Computed values

LiInCr4S8 (F-43m) by DFT-HSE06 => calculated least direct gap 1.84 eV
(310)-oriented WOI2Br surface (P4_2/mnm) by DFT-r2SCAN => surface energy 0.05 J/m2
wurtz-stannite Cu2CdSiS4 by an optimally tuned hybrid (PBE-based, with a spin-orbit correction) => calculated excess of the least direct gap over the band gap, by the optimally tuned hybrid 0.00 eV
La3AlO (Pm-3m) by r²SCAN+rVV10 => calculated band gap 0.00 eV
Ba3Lu2O6 (I4/mmm) by DD-r²SCANH with spin-orbit coupling => excess of the least direct gap over the band gap by DD-r2SCANH 0.00 eV
huttonite (ThSiO4) by DFT-r2SCAN => formation energy -3.61 eV/atom; vs measured: formation enthalpy -2111 kJ/mol (by oxide melt solution calorimetry)
Ti2VMo2 (R-3m) by DFT-r2SCAN => density 7.30 g/cm³, energy above competing phases 41 meV/atom, cohesive energy 5.13 eV/atom, states at Fermi level 1.10 per eV per atom
(100)-oriented MgPd3Sn surface (Cmcm) by DFT-r2SCAN => work function 4.47 eV
ZnInSbSe (R3m) by r²SCAN+rVV10 (remark: without scattering by electrons) => lattice thermal conductivity along a at 300 K by the Boltzmann equation in r2SCAN 3.78 W/(m K), lattice thermal conductivity along b at 300 K by the Boltzmann equation in r2SCAN 3.78 W/(m K), lattice thermal conductivity along c at 300 K by the Boltzmann equation in r2SCAN 3.79 W/(m K), mean lattice thermal conductivity with one isotope of each element at 300 K by the Boltzmann equation in r2SCAN 3.80 W/(m K), lattice thermal conductivity in its best direction at 300 K by the Boltzmann equation in r2SCAN 3.79 W/(m K)
LaScGe2O7 (P2_1/c) by DFT-r2SCAN => net magnetic moment 0.00 μB/atom
AgGa2AsSe2 (I-4m2) by strained cells' levels (r²SCAN, without spin-orbit coupling) => electrons' deformation potential 5.7 eV
(0001)-oriented BiIn2Te3 surface (P-3m1) by r²SCAN+rVV10 => surface energy 0.43 J/m2
AgHg2AlSe4 (I-42m) by Boltzmann equation in r²SCAN+rVV10 => mean width of the phonons, as a share of their frequency, at 300 K by the Boltzmann equation in r2SCAN 13.10 %
(0001)-oriented Sr3GaN3 surface (P6_3/m) by DFT-r2SCAN => ionization energy 3.54 eV
Rb2AgTaS4 (Fddd) by HSEsol => net magnetic moment 0.00 μB/atom
CsCl-type YMg by DFT-r2SCAN => volume 27.7 Å³/atom; vs measured: volume 27.65 Å³/atom (diffraction)